First-principles data

Q: What does PBE give for CsAgSe [Cmcm]?
A: The calculated bandgap energy is 1.8 eV.

Task: estimate the HSE06 result for BaN4Ta2 [Cmcm].
Answer: calculated bandgap energy 1.1 eV

Q: What does r2SCAN+rVV10 give for Al2ClFO2 [P21/m]?
A: The calculated bandgap energy is 5.9 eV.

Task: estimate the r2SCAN result for O7Ru2Zn2 [P-31m].
Answer: calculated bandgap energy 0.1 eV

Q: What does PBE give for TaV2Al3B3 [Cmcm]?
A: The calculated bandgap energy is 0.0 eV.

Q: What does an optimally tuned hybrid with spin-orbit coupling give for BiF6KNa2 [R3]?
A: The calculated bandgap energy is 8.1 eV.

Q: What does r2SCAN+rVV10 give for Cs2CuO3 [P-1]?
A: The calculated bandgap energy is 0.6 eV.

Task: estimate the r2SCAN+rVV10 result for O3Rb2Sn [Cmcm].
Answer: calculated bandgap energy 3.0 eV

Task: estimate the r2SCAN result for B4Co2Ta [P-4m2].
Answer: calculated bandgap energy 0.0 eV

Q: What does r2SCAN give for Na4NH2(NH2) [Cm]?
A: The calculated bandgap energy is 1.5 eV.

Q: What does DD-r2SCANH give for F4O4Si3 [I4/mcm]?
A: The calculated bandgap energy is 12.1 eV.

Q: What does HSE06 give for C3ClN [P21/m]?
A: The calculated bandgap energy is 4.9 eV.

Task: estimate the HSEsol result for Cu2MgS2 [P-3m1].
Answer: calculated bandgap energy 2.1 eV

Q: What does HSE06 give for La2ZnTiO6 [R-3]?
A: The calculated bandgap energy is 4.9 eV.
Experiment gives La2ZnTiO6 (P21/c) a band gap of 3.9 eV (powder, diffuse reflectance).

Q: What does HSE06 give for Bi2O3 [P-3m1]?
A: The calculated bandgap energy is 2.0 eV.
In experiments on Bi2O3 (P21/c), the band gap is 2.8 eV (approximate).

Task: estimate the HSE06 result for HgO6Ta2 [P-31m].
Answer: calculated bandgap energy 3.6 eV